Q: What does r²SCANh give for monoclinic Ni₄In₇SnO₁₆ [P2/m]?
A: The computed VBM–CBM gap is 0.00 eV.

Q: What does r2SCAN give for monoclinic RbBa₃O₂ [P2₁/m]?
A: The computed VBM–CBM gap is 0.00 eV.

Task: estimate the HSE06 result for LaLu3Te6 [C2/m].
Answer: computed VBM–CBM gap 1.39 eV

Q: What does DD-r²SCANH with spin-orbit coupling give for cubic SrCdO₂ [Fd-3m]?
A: The computed VBM–CBM gap is 4.09 eV.

Q: What does r²SCAN+rVV10 give for tetragonal Ba₄InSb₃O₁₂ [P4/mmm]?
A: The computed VBM–CBM gap is 0.44 eV.

Q: What does HSE06 give for triclinic (Se₄S₂)(Se₆)₂ [P-1]?
A: The computed VBM–CBM gap is 2.29 eV.

In the lab, Al0.8In0.2N (alloy, P63mc) shows a band gap of 4.44 eV (film, in the basal plane, 300 K, spectroscopic ellipsometry).
Q: What does HSE06 give for orthorhombic InAl₄N₅ [Cmc2₁]?
A: The computed VBM–CBM gap is 3.37 eV.

Q: What does r2SCAN give for orthorhombic ZnBeS₂ [Pmc2₁]?
A: The computed VBM–CBM gap is 3.70 eV.

Q: What does HSE06 give for Sc2Si2O7 [P43212]?
A: The computed VBM–CBM gap is 6.56 eV.

Task: estimate the r²SCAN+rVV10 result for Sr2Mg2O(BO3)2 [R-3m].
Answer: computed VBM–CBM gap 2.71 eV

Experiment gives Cs2Hg3Se4 (Ibam) a band gap of 2.6 eV.
Q: What does HSE06 give for orthorhombic Cs₂Hg₃Se₄ [Ibam]?
A: The computed VBM–CBM gap is 2.27 eV.

Q: What does HSE06 give for Ca4CoHf5Ti5SbO28 [P1]?
A: The computed VBM–CBM gap is 4.33 eV.

Q: What does HSE06 give for tetragonal NaInSn₂P₄ [I-4]?
A: The computed VBM–CBM gap is 1.20 eV.

Q: What does DD-RSH-CAM with spin-orbit coupling give for orthorhombic MgGaAlO₄ [Imma]?
A: The computed VBM–CBM gap is 7.16 eV.

Task: estimate the r²SCAN+rVV10 result for hexagonal Rb₃O [P6₃/mcm].
Answer: computed VBM–CBM gap 0.00 eV

Q: What does r²SCANh give for tetragonal CrGeRuO₆ [P4₂nm]?
A: The computed VBM–CBM gap is 1.01 eV.